Computed values

## HfGeN2 in No. 123
PBEsol results
heat of formation: -0.70 eV/atom

## fluorite TiO2 in Fm-3m
PBE results
mean atomic volume: 9.4 A^3/atom
expt.: TiO2 (P42/mnm): volume = 10.40 Å³/atom (diffraction)

## MoSSe in P3m1, on the lattice of HfSSe
LDA results
Fermi velocity averaged over the Fermi surface: 1.654 10⁵ m/s

## ScCu2 in No. 139
PBEsol results
mean atomic volume: 14.6 A^3/atom